First-principles data

[hybrid DFT (HSE06)] Pt2Ge2TeS (P21), at 10 GPa: volume = 17.7 Å³/atom
[DFT (r2SCAN)] Pd₂YZn (P4/mmm, no. 123): density of states within about 0.2 eV of the Fermi level = 0.397 states/eV per atom, mean Fermi velocity = 6.331 10⁵ m/s, Drude plasma energy (mean over directions) = 5.450 eV, Drude plasma energy (in the basal plane) = 5.526 eV, Drude plasma energy (along c) = 5.294 eV, resistivity times mean free path, ρλ (mean over directions) = 12.24 10⁻¹⁶ Ω m²
[DFT (r2SCAN)] AuCsS (Cmcm, no. 63): lowest optical phonon at the zone centre (negative if imaginary) = 26.91 cm⁻¹
[DFT (PBEsol)] Al₃AgPtRu (Amm2, no. 38): longitudinal speed of sound in a polycrystal = 5.006 km/s, transverse speed of sound in a polycrystal = 2.466 km/s, elastic Debye temperature = 336.8 K
[DFT (LDA)] SnSrSc₂O₆ (R3, no. 146): mean electronic relative permittivity = 4.486, long-wavelength refractive index (mean over directions) = 2.118, birefringence (extraordinary less ordinary index) = -0.075
[PET-OMAD-S (machine-learned potential)] In₂Mg₆N (Fm3̄m, no. 225): formation energy = -0.29 eV/atom
[DFT (PBEsol)] Ni₇Ge (Fm3̄m, no. 225), +3.6% biaxial strain in the (001) plane, other dimensions held: net magnetic moment = 0.35 μB/atom
[PET-OMat-S (machine-learned potential)] VNb2Pt (P42/mmc): volume = 16.5 Å³/atom
[DFT (PBEsol)] ordered Pd₃Te₁.₅Se₀.₅ (R3, no. 146): density of states within about 0.4 eV of the Fermi level = 0.357 states/eV per atom, shear modulus (Hill average) = 33.71 GPa, Young's modulus (Hill average) = 90.66 GPa, highest zone-centre vibration of the computed cell = 211.8 cm⁻¹, energy of mixing from Pd3Te2 and Pd3Se2 in the R32 structure = 2.397 meV/atom, Poisson's ratio (Hill average) = 0.345
[PBEsol on HSE06 bands + spin-orbit coupling] tin monosulfide (Pnma, no. 62), -1.2% uniaxial strain along [001] (remark: doubtful: it relaxed to a cell whose proportions differ from the given one's by over 8%): electron mobility at 300 K (mean over directions) = 222.0 cm²/(V s), electron mobility at 300 K (along the stress) = 229.9 cm²/(V s), electron mobility at 300 K (across the stress, on average) = 218.1 cm²/(V s), hole mobility at 300 K (mean over directions) = 44.94 cm²/(V s), hole mobility at 300 K (along the stress) = 62.30 cm²/(V s), hole mobility at 300 K (across the stress, on average) = 36.25 cm²/(V s); vs experiment: SnS (Pnma): electron mobility = 8.3 cm²/(V s) (polycrystal, n-type, grain-boundary scattering present), hole mobility = 90 cm²/(V s) (single crystal, 1e+18 carriers per cm³, 300 K, p-type)
[PET-OMat-S (machine-learned potential)] AlTe (Fm-3m) (remark: doubtful: it includes the strain energy of another functional's geometry): formation energy = -0.20 eV/atom
[BEEF-vdW] Al₃In₄As₂Sb₅ (R3m, no. 160): lowest optical phonon at the zone centre (negative if imaginary) = 21.87 cm⁻¹
[hybrid DFT (HSE06)] Au₃Cs₃P₂ (R3̄m, no. 166), +2.25% uniaxial strain along [11-20], other dimensions held: computed smallest direct gap = 1.796 eV, energy relative to the unstrained cell = 1.136 meV/atom, uniaxial stress, positive in tension = 0.469 GPa
[r2SCAN+rVV10+SOC] InZnLu₂ (P4/mmm, no. 123): density of states within about 0.4 eV of the Fermi level = 0.531 states/eV per atom
[hybrid DFT (HSE06)] CaSiSeO6 (P312): bulk modulus = 141 GPa
[DFT (PBEsol)] BaTiPb2O6 (P4mm) (remark: doubtful): mean electronic relative permittivity = 6.544, long-wavelength refractive index (mean over directions) = 2.558
[r2SCAN+D3(BJ)] ZrSSe (P3m1, no. 156), +3% biaxial strain in the (0001) plane, other dimensions held: energy relative to the unstrained cell = 19.61 meV/atom, mean in-plane stress, positive in tension = 4.165 GPa
[PBEsol+D3(BJ)] LiBaInSb2 (I-4m2): computed band gap = 0.00 eV
[DFT (PBEsol)] GaAuS₂ (R3̄m, no. 166): bulk modulus = 80 GPa
[DFT (LDA)] PdRb₂H₆ (Fm3̄m, no. 225): lowest optical phonon at the zone centre (negative if imaginary) = 81.76 cm⁻¹
[hybrid DFT (HSE06)] ordered RbIn₀.₅Ga₀.₅S₂ (P2/m, no. 10): computed band gap = 2.43 eV
[DFT (PBEsol)] CsBrF₂ (C2/m, no. 12): highest zone-centre vibration of the computed cell = 453.5 cm⁻¹
[DFT (r2SCAN)] indium nitride (F4̄3m, no. 216), -1.2% biaxial strain in the (001) plane: energy relative to the unstrained cell = 2.138 meV/atom, mean in-plane stress, positive in tension = -1.715 GPa
[hybrid DFT (HSE06)] K3Co2BiO6 (C2/m) (remark: not the ground state): density = 5.484 g/cm³, mean distance to the nearest neighbour = 2.269 Å, lattice constant a = 5.588 Å, lattice constant b = 9.695 Å, lattice constant c = 6.314 Å, β of the conventional cell = 107.0 °
[DFT (r2SCAN)] cadmium cyanamide (I4̄2d, no. 122), +0.75% biaxial strain in the (100) plane: energy relative to the unstrained cell = 0.332 meV/atom, mean in-plane stress, positive in tension = 0.438 GPa
[DFT (r2SCAN)] GaCuBr₄ (I4̄, no. 82): formation energy = -0.91 eV/atom
[DFT (PBEsol)] CuYP₂ (I4̄m2, no. 119): formation energy = -0.88 eV/atom
[PET-MAD-S 1.6 (machine-learned potential)] LiCsTeCl₆ (P312, no. 149): elastic constant C44 = 9.49 GPa, Poisson's ratio (Hill average) = 0.275, longitudinal speed of sound in a polycrystal = 3.146 km/s, transverse speed of sound in a polycrystal = 1.753 km/s, elastic Debye temperature = 180.6 K
[hybrid DFT (HSE06)] Ir₃CoLa₄Ge₄ (I4̄2m, no. 121): volume = 22.0 Å³/atom
[GFN1-xTB (tight binding)] gray tin (tin), +2% biaxial strain in the (111) plane: energy relative to the unstrained cell = 8.579 meV/atom, mean in-plane stress, positive in tension = 1.834 GPa
[PET-MAD-S 1.6 (machine-learned potential)] PbZn₂SiSbP₃ (P1, no. 1): formation energy = -0.14 eV/atom
[DFT (PBEsol)] platinum (P6₃/mmc, no. 194): density of states within about 0.2 eV of the Fermi level = 1.747 states/eV per atom, mean Fermi velocity = 3.377 10⁵ m/s, Drude plasma energy (mean over directions) = 6.911 eV, Drude plasma energy (in the basal plane) = 7.691 eV, Drude plasma energy (along c) = 5.000 eV, resistivity times mean free path, ρλ (mean over directions) = 4.514 10⁻¹⁶ Ω m²; vs experiment: Pt (Fm-3m): plasma energy = 5.15 eV (Drude fit by eye to infrared optical constants); Pt (fcc, Fm-3m): plasma energy = 5.15 eV (optical)